Calculated properties

When BaSrFe₂O₆ (P4/mmm, no. 123) (+2.25% shear strain between [001] and [100]) is calculated with PBEsol, the electronic DOS in a window of about ±0.2 eV centered on the Fermi energy is 0.219 states/eV per atom, the maximum local spin moment is 2.886 μB, the strain energy is 2.025 meV per atom and the τ is 2.513 GPa.
When MgLa₂C₂ (I4/mmm, no. 139) is calculated with WC, the electronic DOS in a window of about ±0.2 eV centered on the Fermi energy is 0.825 states/eV per atom.
We ran r2SCAN on B2 TiAu (at 2.5 GPa) and found that its electronic DOS in a window of about ±0.2 eV centered on the Fermi energy is 0.777 states/eV per atom, its average Fermi velocity is 3.592 10⁵ m/s, its DOS spin polarization near EF is 19.95 % and its maximum local spin moment is 0.818 μB. In experiments on TiAu (Pmma), the ordered moment is 0.15 μB (for Ti, at 2 K, by neutron diffraction, on a polycrystal).
We ran LAK on Sc₃RuIr₂Al₃ (P6̄2m, no. 189) (-2.4% uniaxial strain along [0001]) and found that its electronic DOS in a window of about ±0.2 eV centered on the Fermi energy is 0.732 states/eV per atom.
When Co₂Ni₂AgAl₅ (P2/m, no. 10) (at 2 GPa) is calculated with PBEsol, the electronic DOS in a window of about ±0.2 eV centered on the Fermi energy is 0.506 states/eV per atom.
We ran revTPSS on L12 TiAl3 (Pm-3m) (-2% uniaxial strain along [110]) and found that its electronic DOS in a window of about ±0.2 eV centered on the Fermi energy is 0.576 states/eV per atom, its average Fermi velocity is 5.182 10⁵ m/s, its strain energy is 4.583 meV per atom and its longitudinal stress in uniaxial tension (+) or compression (−) is -4.493 GPa.
We ran LDA on AuAg₆ (R3̄m, no. 166) (at 10 GPa) and found that its electronic DOS in a window of about ±0.2 eV centered on the Fermi energy is 0.264 states/eV per atom.
We ran LDA (VWN) on cubic Laves phase ScNi₂ and found that its electronic DOS in a window of about ±0.2 eV centered on the Fermi energy is 0.726 states/eV per atom.